[HISS] monoclinic ordered WTiSi1.5Ge0.5 [No. 6]: theoretical band gap Eg = 0.00 eV
[PBEsol] tetragonal Be2Cd2MgTe5 [No. 119]: static dielectric constant = 10.1
[PET-MAD-S 1.6+D3(BJ) (machine-learned potential)] rhombohedral ordered Rb0.8Na0.2H [No. 166]: lowest zone-centre optic mode frequency (negative when imaginary) = 39.04 cm^-1
[r²SCAN+rVV10] orthorhombic ordered Sc0.5Al0.5N [No. 59]: theoretical min. direct gap = 1.290 eV
[MS-B86bl] YO [P63/mmc]: mean atomic volume = 14.3 Å^3/atom
[PBEsol] tetragonal AlCuI4 [No. 82]: theoretical min. direct gap = 2.529 eV
[r2SCAN] tetragonal Ag3BiTe4 [No. 139]: lowest zone-centre optic mode frequency (negative when imaginary) = 28.50 cm^-1
[rev-vdW-DF2] tetragonal AlPd2Pt [No. 123]: mean density of states in a window of roughly ±0.2 eV centred on EF = 0.810 states/eV per atom, average vF = 3.564 10⁵ m/s, isotropic shear modulus μ (Hill approximation) = 70.80 GPa, polycrystalline Young's modulus (Hill) = 189.4 GPa, C11 = 250.9 GPa, C12 = 165.5 GPa
[AM05] Rb2Ag2SeTe [P-6m2]: mean atomic volume = 31.4 Å^3/atom
[vdW-DF] rhombohedral AlInO3 [No. 155] (remark: doubtful): mh* (harmonic average over directions) = 1.883 m_0
[r2SCAN] monoclinic CuS4W [No. 13]: mean density of states in a window of roughly ±0.4 eV centred on EF = 0.475 states/eV per atom
[PBEsol] Y3Ru2In [P4/mmm] (remark: without LO-TO splitting): highest optical phonon frequency at Γ = 218 cm^-1
[r2SCAN] CdInGaSe2Te2 [C2]: mean atomic volume = 31.5 Å^3/atom
[r2SCAN] Ag2AuAsSe4 [I-4]: mean atomic volume = 26.0 Å^3/atom
[r2SCAN] Ni5PTe2 [I4/mmm], on the lattice of Ni5AsTe2: mean density of states in a window of roughly ±0.2 eV centred on EF = 0.639 states/eV per atom
[PBEsol] orthorhombic barium titanate, strained +1.5% in shear between [001] and [010] (remark: without LO-TO splitting): highest optical phonon frequency at Γ = 521 cm^-1; vs measured: unstrained BaTiO3 (Amm2): highest zone-centre phonon = 532 cm⁻¹ (Raman scattering)
[AM05] LiAlO2 [I-42d]: mean atomic volume = 10.2 Å^3/atom; vs measured: LiAlO2 (P41212): volume = 10.52 Å³/atom (diffraction)
[HISS] HfCu2Al [P63/mmc], on the lattice of TiCu2Al: theoretical band gap Eg = 0.00 eV
[HSE06] monoclinic ClFO6Sc2Se2 [No. 6]: theoretical band gap Eg = 5.62 eV
[LDA (VWN)] tetragonal BiLi6Sb [No. 123]: theoretical band gap Eg = 0.43 eV
[HSE06] trigonal BaCu2GeS4 [No. 152], biaxial ε∥ = +1.6%, (0001) plane: theoretical min. direct gap = 2.344 eV; vs measured: unstrained BaCu2GeS4 (P3121): band gap = 2.49 eV (UV-vis diffuse reflectance)
[LDA] trigonal GeLiP [No. 156]: Debye temperature (elastic) = 350.0 K
[PBEsol] rhombohedral F6LaRh [No. 148] (remark: doubtful): lowest zone-centre optic mode frequency (negative when imaginary) = 97.41 cm^-1
[PBEsol] hexagonal calcium telluride [No. 194]: theoretical band gap Eg = 1.47 eV; vs measured: CaTe (Fm-3m): optical gap = 4.1 eV
[r2SCAN] hexagonal rhenium ditelluride [No. 194]: mean density of states in a window of roughly ±0.2 eV centred on EF = 0.696 states/eV per atom
[PBEsol+DMFT] orthorhombic AlCo3Hf2 [No. 65]: largest local d moment surviving at long times in the paramagnet = 0.422 μ_B, largest instantaneous d-shell magnetic moment = 1.462 μ_B, mass enhancement m*/m = 1.651
[TASK] tetragonal BeHg2MgS4 [No. 121]: mh* (harmonic average over directions) = 0.460 m_0
[r2SCAN] hexagonal Al3Hf2MnTi [No. 183], uniaxial strain ε = +2% along [11-20] (remark: doubtful): mean density of states in a window of roughly ±0.2 eV centred on EF = 0.457 states/eV per atom, DOS spin polarization near EF = 35.84 %, largest atomic spin magnetic moment = 3.437 μ_B, strain energy Es = 3.656 meV per atom, uniaxial tensile stress (negative in compression) = 3.327 GPa
[r²SCAN+D3(BJ)] monoclinic Pt3S8Sn [No. 12] (remark: doubtful): mh* (harmonic average over directions) = 1.435 m_0
[PBEsol] trigonal CrHf2N [No. 164]: mean density of states in a window of roughly ±0.4 eV centred on EF = 0.640 states/eV per atom, largest atomic spin magnetic moment = 2.117 μ_B
[WC] tetragonal AuCaSiZn2 [No. 107], uniaxial strain ε = -3.6% along [100]: theoretical band gap Eg = 0.00 eV
[r²SCAN+SOC] Y3Zn2In [P4/mmm]: mean atomic volume = 23.9 Å^3/atom